Simulation summary

crystal	symmetry	case	method	remark	volume per atom [A^3/atom]	observed
Rh<sub>2</sub>ZrSc	Fm-3m	-	SevenNet-l3i5 (machine-learned potential)	-	17.6	-
AuPt	P-6m2	-	LDA	-	19.4	-
KHSe	Ama2	-	PET-MAD-S 1.6 (machine-learned potential)	doubtful: it relaxed to a cell whose proportions differ from the given one's by over 8%	34.7	-
Al<sub>2</sub>ZnSiO<sub>6</sub>	R3	-	MACE-MPA-0 (machine-learned potential)	-	9.0	-
PbTi<sub>5</sub>	Cmmm	-	r²SCAN+SOC	-	18.2	-
Ag<sub>3</sub>SO<sub>4</sub>F	P-43m	-	LDA	-	13.0	-
Mn<sub>2</sub>SrSb<sub>2</sub>	P-3m1	under biaxial strain of +1% in the (0001) plane	HSE	not the ground state; doubtful: it relaxed to a cell whose proportions differ from the given one's by over 8%	30.0	-
SrSnSeO6	P312	-	GGA-PBEsol	-	13.7	-
SnPbSSe	P2/m	-	HISS	-	26.9	-
ordered Cs0.25Rb0.5K0.25H	No. 123	-	GGA-PBEsol	-	26.6	-
InAuPdTi	F-43m	-	r²SCAN+D3(BJ)-ATM+SOC	-	17.0	-
Pt10CuNi	Imm2	-	PET-OMat-S (machine-learned potential)	-	15.1	-
In2GeTe	I-42d	+0.8% biaxial strain in the (001) plane	HISS	-	32.3	-
Bi<sub>4</sub>MgO<sub>8</sub>	P-1	under biaxial strain of +1% in the (001) plane	r²SCAN	-	15.4	-
HgNaCsS<sub>2</sub>	I-4m2	-	SevenNet-0 (machine-learned potential)	-	29.0	-
Ga<sub>2</sub>CuAuO<sub>4</sub>	P-6m2	-	WC	-	11.6	-
Pd<sub>2</sub>Ta	Immm	-	r²SCAN	-	15.5	volume 15.36 Å³/atom (diffraction)
AlGaS<sub>3</sub>	Cc	-	PET-OMAD-S (machine-learned potential)	-	21.3	-
CrNb<sub>2</sub>	I4/mcm	-	r²SCAN+rVV10	-	16.3	-
AgCd2GaSe4	I-42m	-	PET-OMAD-S (machine-learned potential)	-	26.2	-
AgPt<sub>2</sub>Ti	I4/mmm	-	HSE	-	15.4	-
rutile HfO<sub>2</sub>	-	-	PET-MAD-S 1.6 (machine-learned potential)	-	12.5	HfO2 (P21/c): volume 11.53 Å³/atom (diffraction)
Nb3Te2	I4/mmm	-	rVV10	-	23.4	-
Ga<sub>5</sub>InPSb<sub>5</sub>	Pmm2	-	GGA-PBEsol	-	27.9	-